With GFN1-xTB (tight binding), we obtain for Sn3Ge8Si (space group P3m1) a bulk modulus K of 66 GPa.
Calculations on chalcopyrite silver aluminum sulfide with rMS-RPBEl yield a calculated bandgap of 2.30 eV. Measurements on it find a band gap of 3.13 eV (single crystal, room-temperature gap).
With TASK, we obtain for zinc silicon nitride (ZnSiN2) (space group R3m) (at a pressure of 2.5 GPa) a calculated minimum vertical band gap of 1.870 eV.
Calculations on Sc2HfCu (space group P4/mmm) (+0.5% [001] uniaxial strain) with HSE12s+SOC yield a DOS within ~0.2 eV of E_F of 0.912 states/eV per atom, a mean carrier speed at the Fermi energy of 2.762 10⁵ m/s, a strain energy of 0.231 meV per atom and a uniaxial tensile stress (negative in compression) of 0.527 GPa.
Calculations on Ta2MnRu (space group Fm-3m) with DFT (PBEsol) (remark: without LO-TO splitting) yield a highest Γ-point phonon frequency of 210 cm⁻¹.
With DFT-LDA, we obtain for MgHfCu4 (space group F-43m) a DOS within ~0.2 eV of E_F of 0.344 states/eV per atom.
With SCAN, we obtain for WAl (space group P4/mmm) (on the lattice of TiAl) a DOS within ~0.2 eV of E_F of 0.714 states/eV per atom and a mean carrier speed at the Fermi energy of 6.183 10⁵ m/s.
Calculations on ZnCd3Te3S (space group Cm) with PET-MAD-S 1.6 (machine-learned potential) yield a Voigt–Reuss–Hill shear modulus of 16.45 GPa, an E_Hill of 43.91 GPa, a Poisson's ratio (Voigt–Reuss–Hill average) of 0.335, a longitudinal wave velocity of the polycrystalline aggregate of 3.462 km s⁻¹, a shear sound speed (polycrystalline) of 1.727 km s⁻¹ and a Debye temperature from elastic wave velocities of 184.1 K.